Computed values

We ran PBE on L12 LuAl3 (remark: doubtful) and found that its volume is 19 Å3/atom. When InAlN2 (P-6m2) is calculated with MACE-MPA-0 (machine-learned potential), the formation energy from the elements is -0.3 eV/atom. We ran SevenNet-0 (machine-learned potential) on AuCu2Ti (F-43m) and found that its volume is 15 Å3/atom. When Ga2TeS (R-3m) is calculated with SCAN, the density of electronic states g(E) within roughly 0.2 eV on either side of the Fermi level is 0.423 states/eV per atom and the mean Fermi speed is 8.674 10⁵ m/s. When Ti2SiGeO8 (Immm) (+1% biaxial strain in the (001) plane) is calculated with PBEsol, the volume is 10 Å3/atom. We ran HSE06 on cubic perovskite potassium nickel trifluoride (Pm-3m) (+1.5% (001) biaxial strain) and found that its magnetic moment per atom is 0.0 Bohr magnetons per atom. When WO2 (P21/c) (on the lattice of TiO2) is calculated with HSE06, the calculated VBM–CBM gap is 0.0 eV. When Ba3Mo2O7 (I4/mmm) (same cell size and shape as Ba3Zr2O7) is calculated with PBEsol, the average nearest-neighbor distance is 2.244 Å and the mean Mo-site bond distance (CN = 6) is 2.063 Å. We ran SevenNet-l3i5+D3(BJ) (machine-learned potential) on ScGaMgO4 (R3m) and found that its G_H is 62.83 GPa, its modulus of elasticity (Hill average) is 166.2 GPa, its elastic modulus C11 is 239.7 GPa, its elastic modulus C12 is 127.0 GPa, its elastic modulus C13 is 110.2 GPa and its elastic modulus C33 is 234.9 GPa. We ran SevenNet-0 (machine-learned potential) on manganese gallium selenide (MnGa2Se4) (I-42m) and found that its volume is 26 Å3/atom. Experiment gives MnGa2Se4 (I-4) a volume of 24.76 Å³/atom (diffraction). We ran LAK on LaLuAl2O6 (R32) (remark: doubtful) and found that its hole conductivity effective mass (directional harmonic mean) is 0.995 m0. We ran PBEsol on Sc4YN5 (R-3m) and found that its elastic modulus C44 is 152.8 GPa, its ν_VRH is 0.197, its polycrystalline P-wave velocity is 9.196 km/s, its S-wave velocity of the polycrystalline material is 5.648 km/s and its θ_D from the mean sound velocity is 816.1 K. When an atomically thin sheet of SnGeTe2 (in-plane strain: +1%, biaxial) is calculated with PET-MAD-S 1.6 (machine-learned potential) (remark: doubtful: it relaxed to a cell whose proportions differ from the given one's by over 8%), the lowest q = 0 optical phonon frequency ν_opt (minus sign if imaginary) is 49.65 cm-1. We ran r²SCAN+rVV10 on NbTiN2 (R3m) (remark: doubtful: it includes the strain energy of another functional's geometry) and found that its formation energy from the elements is -1.4 eV/atom. We ran LDA+U on Ti3VO8 (P-4m2) (+1.6% strain applied along the [001] axis) and found that its magnetic moment per atom is 0.1 Bohr magnetons per atom. We ran RPBE on TaNbC2 (P-6m2) and found that its formation energy from the elements is -0.2 eV/atom. We ran PBEsol on kotoite-type Mg3B2O6 (-4.5% (010) biaxial strain) and found that its lattice parameter a is 4.300 Å, its cell length b is 5.547 Å, its c is 8.046 Å, its mass per unit volume is 3.297 g/cm³, its average nearest-neighbor distance is 1.545 Å and its minimum first-shell coordination distance d_min of B is 1.364 Å. In experiments on Mg3B2O6 (Pnnm), a = 4.497, b = 5.398, c = 8.416 Å (diffraction, on the paper's own axes). In experiments on unstrained Mg3B2O6 (kotoite, Pnnm), the density is 3.09 g/cm³ (calculated from cell, X-ray). We ran PET-MAD-S 1.6 (machine-learned potential) on TaNbO5 (Pmn2_1) (-1.5% strain applied along the [001] axis) and found that its E(ε) − E(0) is 1.957 meV/atom and its σ (uniaxial, tension positive) is -2.997 GPa. We ran MACE-MPA-0 (machine-learned potential) on Mn2ReCSn (P4/mmm) and found that its G_H is 63.56 GPa, its modulus of elasticity (Hill average) is 164.4 GPa, its elastic modulus C11 is 190.8 GPa, its elastic modulus C12 is 85.52 GPa, its elastic modulus C13 is 74.52 GPa and its elastic modulus C33 is 391.8 GPa. When ZrW2S6 (P-3m1) is calculated with rev-vdW-DF2, the calculated VBM–CBM gap is 0.0 eV. We ran r2SCAN on In3AlP3As (P3m1) and found that its conduction-band effective mass is 0.10 m0. When HfWO5 (Pmc21) (on the lattice of TiWO5) is calculated with LDA, the hole conductivity effective mass (directional harmonic mean) is 3.837 m0. We ran PBEsol on Fe5Co4Pd (P4/m) (-2.4% [110] uniaxial strain, lateral dimensions fixed) and found that its average nearest-neighbor distance is 2.409 Å, its minimum first-shell coordination distance d_min of Pd is 2.534 Å and its d_max from Pd to its first coordination shell is 2.815 Å. When Pb2ZrHfO6 (R3m) (+1.6% strain applied along the [0001] axis) is calculated with r2SCAN, the volume is 15 Å3/atom. When GaAl (Aem2) is calculated with PBE, the B_0 is 58 GPa. We ran PBEsol on WMoB4 (R-3m) (-0.75% (10-10) biaxial strain) and found that its ε_⊥ (normal to the (10-10) plane) is 0.402 %. When cubic germanium monotelluride (Fm-3m) is calculated with PBEsol0 (remark: doubtful), the calculated lowest direct band-gap energy E_dir is 1.026 eV. We ran PBEsol on PbZn3Se2Te2 (Cm) (+2.4% (010) biaxial strain) and found that its d_max from Se to its first coordination shell is 2.483 Å and its ε_⊥ (normal to the (010) plane) is -1.725 %. When silicon carbide (SiC) (I-4m2) is calculated with GFN1-xTB (tight binding), the volume is 12 Å3/atom. In experiments on SiC (R3m), the volume is 10.36 Å³/atom (diffraction). We ran PBE+rVV10L on simple cubic germanium (Pm-3m) and found that its volume is 20 Å3/atom. Measurements on Ge (Fd-3m) find a volume of 22.63 Å³/atom (298 K, diffraction). We ran SevenNet-l3i5 (machine-learned potential) on HgZnSeTe (P3m1) and found that its lowest q = 0 optical phonon frequency ν_opt (minus sign if imaginary) is 30.95 cm-1. When CaZrO3 (I4/mcm) is calculated with PBE, the volume is 13 Å3/atom. As measured, CaZrO3 (Pm-3m) has a volume of 12.99 Å³/atom (diffraction).